Computed values

According to PET-OMAD-S (machine-learned potential), Sn3Si3P8 in #6 has an atomic volume of 22.8 A^3/atom.
At the PBEsol level, TiAg6Al5 in Cmmm (+0.5% biaxial strain in the (001) plane) shows an atomic volume of 16.2 A^3/atom.
According to PBEsol, RhCu5 in #123 has an atomic volume of 11.9 A^3/atom.
According to r2SCAN, Ge2Si3C2 in #160 (at p = 1.5 GPa) has an atomic volume of 14.8 A^3/atom.
According to PBEsol, Mn5FeC2 in #31 (at p = 2 GPa) has an atomic volume of 8.7 A^3/atom.
According to r2SCAN, SnZn5Se5Te in #156 has an atomic volume of 25.9 A^3/atom.
According to PET-OMat-S (machine-learned potential), MnFePtNi5 in #38 (+3% uniaxial strain parallel to [100]) has an atomic volume of 12.0 A^3/atom.
At the r2SCAN level, Sb2AlNAs2 in #164 shows an atomic volume of 19.0 A^3/atom.
At the PBEsol level, Ti8CoPd3 in #123 shows an atomic volume of 15.1 A^3/atom.
According to HSE06, Ni4Cu5Sn3 in #156 (biaxially strained by +0.5% in the (11-20) plane) has an atomic volume of 13.5 A^3/atom.
At the MACE-MPA-0 (machine-learned potential) level, K5PdAgO2 in #123 (+1% uniaxial strain parallel to [001]) shows an atomic volume of 30.6 A^3/atom.
At the PBEsol level, Mn3In2Si in #65 shows an atomic volume of 15.1 A^3/atom.
According to MACE-MPA-0 (machine-learned potential), ErZrCo2 in Amm2 has an atomic volume of 17.9 A^3/atom.
At the r2SCAN level, Pt7Sn in #225 shows an atomic volume of 15.8 A^3/atom.
At the GAM level, TiCo4Al3 in #139 (at p = 9 GPa) shows an atomic volume of 11.4 A^3/atom.
Measurements on HgSe (F-43m) find a volume of 28.15 Å³/atom (diffraction). At the r2SCAN level, HgSe (mercury selenide) in #139 (remark: doubtful: it relaxed to a cell whose proportions differ from the given one's by over 8%) shows an atomic volume of 26.3 A^3/atom.
At the LDA level, Mg5RhCu in P4/mmm shows an atomic volume of 18.0 A^3/atom.
At the rigid-ion Morse (force field) level, Mg8Si3GeO16 in #6 shows an atomic volume of 10.7 A^3/atom.
At the r²SCAN+D3(BJ) level, InGaTeS in #160 (Cm ordered phase, 100% dissimilar pairs) shows an atomic volume of 28.4 A^3/atom.
At the HSE06 level, Ag2GeSiTe4 in Fmm2 (+1% uniaxial strain along [001]) shows an atomic volume of 31.1 A^3/atom.
At the PBEsol level, Ti5Si in #155 shows an atomic volume of 15.7 A^3/atom.
As measured, unstrained YN (Fm-3m) has a volume of 14.65 Å³/atom (diffraction). At the PBEsol level, rock-salt yttrium nitride (-1% uniaxial strain parallel to [001]) shows an atomic volume of 14.2 A^3/atom.
At the r²SCAN+SOC level, LaLiIn5 in #123 shows an atomic volume of 25.4 A^3/atom.
Experiment gives GaN (P63mc) a volume of 11.52 Å³/atom (diffraction). According to GFN1-xTB (tight binding), zinc-blende gallium nitride has an atomic volume of 12.9 A^3/atom.
At the HSE06 level, Ca3Zn2CdS3Se3 in Cm shows an atomic volume of 26.5 A^3/atom.
At the HSE06 level, Mg6SeS2Te3 in P31m shows an atomic volume of 28.4 A^3/atom.
According to PBEsol, Cd2Pb2SbPAs2 in #1 has an atomic volume of 30.1 A^3/atom.
At the GFN1-xTB (tight binding) level, TiMo2S8 in #164 shows an atomic volume of 22.5 A^3/atom.
According to MACE-MPA-0 (machine-learned potential), RhCoRu2Ni2 in #8 (at p = 16 GPa) has an atomic volume of 11.9 A^3/atom.
At the r2SCAN level, Pt2SnGeSe2 in P21 (-3% biaxial strain in the (001) plane) shows an atomic volume of 19.0 A^3/atom.
At the PBEsol level, Mn5SeTe4 in #119 (spin-unpolarized) shows an atomic volume of 21.4 A^3/atom.
According to SevenNet-l3i5+D3(BJ) (machine-learned potential), Ac2HfN2S2 in I4/mmm (-1.5% uniaxial strain along [001]) has an atomic volume of 19.1 A^3/atom.